First-principles data

lithium platinum oxide (Li4PtO4) [#87] by MACE-MPA-0 (machine-learned potential) -> volume per atom 11 Å^3/atom
beta-Mg2P2O7 [#12] by r²SCAN -> volume per atom 11 Å^3/atom; vs expt.: volume = 10.69 Å³/atom (diffraction)